Calculated properties

crystal, symmetry, system, method, result, experiment
hexagonal WNbTaC3, "P-62m, hexagonal", -, PBE, crystallographic density D_x 11.54 g/cm³; mean nearest-neighbour distance 2.133 Å; lattice parameter along the a axis 5.273 Å; length of lattice vector c 5.902 Å, -
hexagonal Zn3Cs2N2O, "P6/mmm, hexagonal", -, PBE, crystallographic density D_x 3.439 g/cm³; mean nearest-neighbour distance 2.481 Å; lattice parameter along the a axis 6.261 Å; length of lattice vector c 7.196 Å; average of the 6 shortest interatomic distances from the O site 3.615 Å, -
trigonal Ta4CN, "P-3, trigonal", -, PBEsol, crystallographic density D_x 15.59 g/cm³; mean nearest-neighbour distance 2.153 Å; lattice parameter along the a axis 5.311 Å; length of lattice vector c 9.805 Å, -
orthorhombic SiGeO4, "Pmn21, orthorhombic", -, PBEsol, crystallographic density D_x 5.281 g/cm³; mean nearest-neighbour distance 1.814 Å; lattice parameter along the a axis 2.785 Å; b-axis length 8.649 Å; length of lattice vector c 4.301 Å; average of the 6 shortest interatomic distances from the Si site 1.803 Å, -
TaAlCo6, P-6m2, -, r²SCAN, crystallographic density D_x 10.00 g/cm³; mean nearest-neighbour distance 2.483 Å; lattice parameter along the a axis 5.074 Å; length of lattice vector c 4.182 Å; average of the 12 shortest interatomic distances from the Al site 2.549 Å, -
SnSi3O8, C2/m, -, r²SCAN, crystallographic density D_x 5.227 g/cm³; mean nearest-neighbour distance 1.801 Å; lattice parameter along the a axis 8.560 Å; b-axis length 5.655 Å; length of lattice vector c 4.346 Å; β (conventional cell) 91.70 °, -
tetragonal Zn2HgBeTe4, "I-42m, tetragonal", -, PBEsol, crystallographic density D_x 6.331 g/cm³; mean nearest-neighbour distance 2.593 Å; lattice parameter along the a axis 6.047 Å; length of lattice vector c 24.41 Å, -
CsCl-type CoSi, Pm-3m, -, PBEsol, crystallographic density D_x 6.957 g/cm³; mean nearest-neighbour distance 2.381 Å; lattice parameter along the a axis 2.749 Å; average of the 8 shortest interatomic distances from the Co site 2.381 Å, "CoSi (cubic, P213): density = 6.6 g/cm³"
tetragonal HfZrPb2O6, "P4mm, tetragonal", -, PBEsol, crystallographic density D_x 9.115 g/cm³; mean nearest-neighbour distance 2.134 Å; lattice parameter along the a axis 4.107 Å; length of lattice vector c 8.425 Å; average distance from the Hf site to its first coordination shell 1.969 Å, -
trigonal ZnCdS2, "P3m1, trigonal", -, PBEsol, crystallographic density D_x 4.577 g/cm³; mean nearest-neighbour distance 2.390 Å; lattice parameter along the a axis 3.938 Å; length of lattice vector c 13.07 Å; average of the 4 shortest interatomic distances from the S site 2.428 Å, -
cubic Fe, "Im-3m, cubic", biaxially strained by -0.8% in the (001) plane, LDA, crystallographic density D_x 8.964 g/cm³; mean nearest-neighbour distance 2.378 Å; shortest Fe–X distance (X in the first shell) 2.378 Å; distance from iron to the furthest atom in its first coordination sphere 2.378 Å; strain component in the direction normal to (001) 0.945 %, "unstrained Fe (α, bcc, Im-3m): density = 7.85 g/cm³ (293 K)"
tetragonal HgZn2Te3, "I-4m2, tetragonal", -, PBEsol, crystallographic density D_x 6.577 g/cm³; mean nearest-neighbour distance 2.666 Å; lattice parameter along the a axis 4.387 Å; length of lattice vector c 18.74 Å; average of the 4 shortest interatomic distances from the Zn site 2.642 Å, -
CdZn3S4, Pm, -, PBEsol, crystallographic density D_x 4.421 g/cm³; mean nearest-neighbour distance 2.340 Å; lattice parameter along the a axis 6.342 Å; b-axis length 3.851 Å; length of lattice vector c 6.717 Å; β (conventional cell) 90.10 °, -
Heusler LuCu2In, Fm-3m, -, PBE, crystallographic density D_x 9.748 g/cm³; mean nearest-neighbour distance 2.846 Å; lattice parameter along the a axis 6.574 Å; average of the 8 shortest interatomic distances from the Cu site 2.846 Å, a = 6.509 Å (diffraction)
Au2O, Pn-3m, -, r²SCAN, crystallographic density D_x 12.85 g/cm³; mean nearest-neighbour distance 2.049 Å; lattice parameter along the a axis 4.732 Å; average of the 2 shortest interatomic distances from the Au site 2.049 Å, -
rhombohedral Hf2FeAgO6, "R3, rhombohedral", -, PBE, crystallographic density D_x 8.194 g/cm³; mean nearest-neighbour distance 2.061 Å; lattice parameter along the a axis 5.497 Å; length of lattice vector c 14.33 Å; average of the 3 shortest interatomic distances from the Ag site 2.332 Å, -
rhombohedral ReMoSe4, "R3m, rhombohedral", -, rev-vdW-DF2, crystallographic density D_x 8.124 g/cm³; mean nearest-neighbour distance 2.536 Å; lattice parameter along the a axis 3.317 Å; length of lattice vector c 38.49 Å; average of the 3 shortest interatomic distances from the Se site 2.537 Å, -
rhombohedral GaAuO2, "R-3m, rhombohedral", -, PBEsol, crystallographic density D_x 10.35 g/cm³; mean nearest-neighbour distance 2.018 Å; lattice parameter along the a axis 3.001 Å; length of lattice vector c 18.43 Å; average of the 6 shortest interatomic distances from the Ga site 1.999 Å, -
tetragonal PbSi4C5, "I-4, tetragonal", -, PBEsol, crystallographic density D_x 5.464 g/cm³; mean nearest-neighbour distance 1.922 Å; lattice parameter along the a axis 7.132 Å; length of lattice vector c 4.536 Å; average of the 4 shortest interatomic distances from the Pb site 2.223 Å, -
hexagonal InAlN2, "P-6m2, hexagonal", -, PBE+D3(BJ), crystallographic density D_x 4.054 g/cm³; mean nearest-neighbour distance 1.953 Å; lattice parameter along the a axis 3.382 Å; length of lattice vector c 7.020 Å; average of the 3 shortest interatomic distances from the In site 1.953 Å, -
monoclinic PbSi3, "P2/m, monoclinic", -, r²SCAN, crystallographic density D_x 5.010 g/cm³; mean nearest-neighbour distance 2.435 Å; lattice parameter along the a axis 5.833 Å; b-axis length 4.071 Å; length of lattice vector c 8.135 Å; β (conventional cell) 90.35 °, -
hexagonal ZnBeS2, "P-6m2, hexagonal", -, PBEsol, crystallographic density D_x 3.295 g/cm³; mean nearest-neighbour distance 2.172 Å; lattice parameter along the a axis 3.762 Å; length of lattice vector c 5.695 Å; average of the 3 shortest interatomic distances from the Be site 2.172 Å, -
rhombohedral SbInSeTe2, "R3m, rhombohedral", -, PBE+D3(BJ), crystallographic density D_x 6.527 g/cm³; mean nearest-neighbour distance 2.931 Å; lattice parameter along the a axis 4.184 Å; length of lattice vector c 28.73 Å; average of the 6 shortest interatomic distances from the In site 2.913 Å, -
trigonal Al2NiCo, "P3m1, trigonal", -, PBEsol, crystallographic density D_x 5.669 g/cm³; mean nearest-neighbour distance 2.417 Å; lattice parameter along the a axis 2.697 Å; length of lattice vector c 23.94 Å; average of the 12 shortest interatomic distances from the Ni site 2.574 Å, -
orthorhombic NbTa2C3, "Immm, orthorhombic", -, PBEsol, crystallographic density D_x 12.39 g/cm³; mean nearest-neighbour distance 2.216 Å; lattice parameter along the a axis 3.144 Å; b-axis length 4.437 Å; length of lattice vector c 9.434 Å; average of the 6 shortest interatomic distances from the Nb site 2.232 Å, -
rhombohedral HfSi4C5, "R3m, rhombohedral", -, PBE, crystallographic density D_x 5.151 g/cm³; mean nearest-neighbour distance 1.913 Å; lattice parameter along the a axis 3.141 Å; length of lattice vector c 39.71 Å; average of the 4 shortest interatomic distances from the Hf site 2.253 Å, -
cubic Ge3N4, "I-43d, cubic", -, PBE, crystallographic density D_x 5.602 g/cm³; mean nearest-neighbour distance 1.864 Å; lattice parameter along the a axis 6.874 Å; minimum distance from Ge to any other atom 1.864 Å, "Ge3N4 (rhombohedral, R-3): density = 5.25 g/cm³ (pycnometry)"
trigonal Mo3WN4, "P3m1, trigonal", "P3m1 ordering, 12% unlike pairs", LDA, crystallographic density D_x 11.24 g/cm³; mean nearest-neighbour distance 2.138 Å; lattice parameter along the a axis 2.824 Å; length of lattice vector c 22.58 Å, -
rhombohedral ScBiO3, "R3m, rhombohedral", -, PBE, crystallographic density D_x 6.624 g/cm³; mean nearest-neighbour distance 2.067 Å; lattice parameter along the a axis 5.892 Å; length of lattice vector c 7.554 Å; minimum distance from Bi to any other atom 2.175 Å, -
HfVSe4, P4/mmm, -, PBE, crystallographic density D_x 6.886 g/cm³; mean nearest-neighbour distance 2.756 Å; lattice parameter along the a axis 4.537 Å; length of lattice vector c 6.387 Å; average of the 4 shortest interatomic distances from the V site 2.746 Å, -
orthorhombic Cs3Cl2Br, "Immm, orthorhombic", -, PBE, crystallographic density D_x 3.281 g/cm³; mean nearest-neighbour distance 3.545 Å; lattice parameter along the a axis 5.071 Å; b-axis length 7.198 Å; length of lattice vector c 15.24 Å; average of the 6 shortest interatomic distances from the Cs site 3.593 Å, -
alpha-MgH2, -, -, r²SCAN, crystallographic density D_x 1.450 g/cm³; mean nearest-neighbour distance 1.932 Å; lattice parameter along the a axis 4.485 Å; length of lattice vector c 2.997 Å; minimum distance from Mg to any other atom 1.932 Å, "density = 1.45 g/cm³ (tetragonal, 298 K), a = 4.501, c = 3.01 Å (α, rutile)"